{"formula": "MgW", "sg": "Cmmm", "case": "-1.5% biaxial strain in the (001) plane", "xc": "PBE", "atomic volume [A^3/atom]": 16.8, "experiment": "unstrained MgW (P2/c): volume 32.58 Å³/atom (diffraction)"}
{"formula": "CuIn2GeO6", "sg": "P-6m2", "case": "-1.2% biaxial strain in the (0001) plane", "xc": "r²SCAN", "net magnetic moment μ [μB per atom]": 0.13}
{"formula": "Mo2PtAg", "sg": "Pmm2", "xc": "EAM (force field)", "remark": "without LO-TO splitting", "ω_max(Γ) [cm^-1]": 198}
{"formula": "Sr2ZrTiO6", "sg": "P4/mmm", "case": "at 10 GPa", "xc": "PBE", "a-axis length [Å]": 5.622, "c [Å]": 4.009, "theoretical density [g/cm^3]": 5.379, "mean NN distance [Å]": 2.126, "shortest bond length from Zr to its first coordination sphere [Å]": 2.004, "longest Zr bond length in the first coordination shell [Å]": 2.050}
{"formula": "CdZnSi2O6", "sg": "C2/c", "xc": "PBEsol", "electron effective mass [m_0]": 0.38}
{"formula": "CaZn3O4", "sg": "Amm2", "case": "+2% biaxial strain in the (010) plane, other dimensions held", "xc": "mBJ", "hole eff. mass (directional harmonic avg.) [m_0]": 1.512}
{"formula": "In2PAs", "sg": "R3m", "case": "+2.4% biaxial strain in the (0001) plane", "xc": "PW91", "remark": "doubtful: it includes the strain energy of another functional's geometry", "strain energy [meV per atom]": 13.11}
{"formula": "1T-titanium disulfide", "sg": "P-3m1", "case": "+1% biaxial strain in the (0001) plane", "xc": "LDA", "atomic volume [A^3/atom]": 17.6, "experiment": "unstrained TiS2 (P-3m1): volume 18.96 Å³/atom (diffraction)"}
{"formula": "Hg4SnGeSe8", "sg": "C2", "case": "+2.4% uniaxial strain along [010]", "xc": "PBE", "longest Sn bond length in the first coordination shell [Å]": 2.586, "mean ε_trans [%]": -0.611}
{"formula": "PdNi3Si4", "sg": "Pm", "case": "+1.5% biaxial strain in the (100) plane", "xc": "GFN1-xTB (tight binding)", "remark": "doubtful: it relaxed to a cell whose proportions differ from the given one's by over 8%", "atomic volume [A^3/atom]": 14.6}
{"formula": "ZrTiGe2", "sg": "Pmma", "xc": "PBEsol", "longest Ge bond length in the first coordination shell [Å]": 3.085}
{"formula": "Mg2Pd3O8", "sg": "P63mc", "case": "on the lattice of Mg2Ni3O8", "xc": "HSE06", "computed minimum direct energy gap [eV]": 2.683}
{"formula": "Li4NbO4", "sg": "I4/m", "xc": "PBE", "electronic DOS in a window of about ±0.2 eV centered on the Fermi energy [states/eV per atom]": 0.032}
{"formula": "Hg2ZnTe3", "sg": "C2", "xc": "PBEsol", "remark": "doubtful", "one-third of the trace of the high-frequency dielectric tensor": 17.26}
{"formula": "CdCl2-type nickel iodide", "xc": "vdW-DF-C09", "remark": "not the ground state", "maximum local spin moment [μB]": 1.208, "experiment": "ordered moment 1.6 μB (for Ni, 4.2 K, neutron diffraction)"}
{"formula": "Ni2Bi3", "sg": "P-3m1", "xc": "PBE", "theoretical density [g/cm^3]": 10.65, "mean NN distance [Å]": 2.737, "a-axis length [Å]": 4.414, "c [Å]": 6.879, "average distance from the Bi site to the atoms in its nearest-neighbour shell [Å]": 3.163}